Formula & Space group & Case & Functional & Result & experiment \\
\hline
CaIrO3-type magnesium metasilicate & - & magnesium-site zirconium, site fraction 1/12 & HSE06 & unit cell dimension a 2.685 angstrom; lattice constant b 9.235 angstrom; c 6.668 angstrom; ⟨d$_{NN}$⟩ (dopant site, 8-fold coordination) 2.278 angstrom; relative change in mean atomic volume 2.228 % & - \\
Hf3Te2 & I4/mmm & - & r²SCAN+rVV10 & unit cell dimension a 3.682 angstrom; c 18.29 angstrom & a = 3.684, c = 17.901 Å (cell quoted from ICSD entry 75936) \\
rock-salt barium monoxide & - & oxygen-site silicon, 12.5% Si-doped & r2SCAN & unit cell dimension a 5.707 angstrom; ⟨d$_{NN}$⟩ (dopant site, 6-fold coordination) 3.031 angstrom; relative change in mean atomic volume 9.084 % & - \\
In$_{2}$Ga$_{2}$P$_{3}$As & P1, No. 1 & - & r2SCAN & unit cell dimension a 4.038 angstrom; lattice constant b 6.992 angstrom; c 13.97 angstrom & - \\
In3Al2Sb5 & I-4m2 & - & HSE06 & unit cell dimension a 4.521 angstrom; c 31.96 angstrom; D$_{calc}$ 5.121 g/cm3; mean nearest-neighbor separation 2.755 angstrom; smallest interatomic separation 2.697 angstrom & - \\
Ga7AlP2As6 & R3m & Zn substituting for Ga (site 4 of 7), 1 in 21 & r2SCAN & unit cell dimension a 3.971 angstrom; c 77.65 angstrom; ⟨d$_{NN}$⟩ (dopant site, 4-fold coordination) 2.410 angstrom; relative change in mean atomic volume -0.140 % & - \\
Sn$_{4}$Ge$_{4}$SSe$_{7}$ & Pm, No. 6 & - & r²SCAN+rVV10 & unit cell dimension a 4.557 angstrom; lattice constant b 7.875 angstrom; c 11.20 angstrom & - \\
indium(I) bromide & Cmcm, No. 63 & - & PBEsol & unit cell dimension a 4.472 angstrom; lattice constant b 12.03 angstrom; c 4.499 angstrom & a = 4.46, b = 12.39, c = 4.73 Å (diffraction, on the paper's own axes) \\